Simulation summary

Cu$_3$FeS$_8$ in #148 was studied in r²SCAN+rVV10, where its average volume per atom equals 15.1 Å3/atom.
Within the free ion's multiplets, Sm$_2$Ir$_2$Al in #71 is found to have a μ$_{eff}$ (free f ion, 300 K) of 1.6 Bohr magnetons.
Cr$_3$CAs in #63 was studied in r2SCAN meta-GGA, where its largest site-resolved magnetic moment equals 2.53 Bohr magnetons, its saturation magnetisation μ_0M_s equals 0.55 T, its abs(P(E$_F$)) equals 79 % and its energy of the lowest non-ferromagnetic order relative to the ferromagnetic state equals -149 meV per magnetic atom.
Sc$_4$Pd$_7$Ge$_6$ in #229 was studied in the RPA on a reaction (on r²SCAN's orbitals, with some energies from r²SCAN) (remark: from its rivals), where its −ΔE$_{RPA}$ for N$_2$ uptake equals 4.47 eV per molecule.
Sr$_2$BeN$_2$ in #139 was studied in AFQMC on cohesion (against r²SCAN), where its AFQMC correction to the cohesive energy equals -0.14 eV/atom.
Within r2SCAN meta-GGA, Mn$_3$ZnN antiperovskite is found to have a modulus of elasticity in shear of 77 GPa and a modulus of elasticity in tension of 193 GPa.
Hf$_3$TiC$_4$ in #166 was studied in r2SCAN meta-GGA, where its formation energy per atom equals -1.03 eV/atom.
In the lab, Na3PS4 (P-421c) shows a volume of 21.44 Å³/atom (300 K, diffraction). t-sodium tetrathiophosphate was studied in r2SCAN meta-GGA, where its average volume per atom equals 21.3 Å3/atom.
TlBi$_2$F$_7$(12$\bar{1}$) in #14 was studied in r²SCAN+rVV10, where its surface energy equals 0.32 J/m2.
Within r2SCAN meta-GGA, ScCuSi in P-62m is found to have an energy released in the reaction with solid sulfur of 3.08 eV per S atom and a first-step mass gain due to S uptake of 7.0 %.
When K2MnO3 (phase not stated) is measured, the density is 3.071 g/cm³ (298 K). Within r²SCAN+U, K2MnO3 in Cmcm is found to have a calculated density of 3.31 g/cm³ and a decomposition energy (negative if stable) of 31 meV atom⁻¹.
Within r2SCAN meta-GGA, the (100) surface of Ca3AlSb3 in Pnma is found to have an ionization potential (IP) of 3.67 eV.
Within r²SCAN+DMFT at 600 K with a fixed double counting, Ti$_8$C$_3$N$_4$ in #12 is found to have a minimum of the magnetic-ion character at the VBM and at the CBM (DMFT, 0 if gapless or if the gap is set by a wide band) of 0.00 %.
MgZnTe$_2$ in #115 was studied in r²SCAN+rVV10, where its modulus of elasticity in shear equals 17 GPa and its modulus of elasticity in tension equals 46 GPa.
Within r²SCAN+DMFT at 600 K with a fixed double counting, paramagnetic, MnGa$_2$ in #123 is found to have an energy gap from paramagnetic DMFT of 0.0 eV, a maximum instantaneous local moment along a single axis (DMFT) of 2.99 Bohr magnetons and a largest dynamically screened local magnetic moment along a single axis in the paramagnetic phase (DMFT) of 2.53 Bohr magnetons.
Within r2SCAN meta-GGA, La$_2$AgAuCd in #65 is found to have a formation energy per atom of -0.56 eV/atom.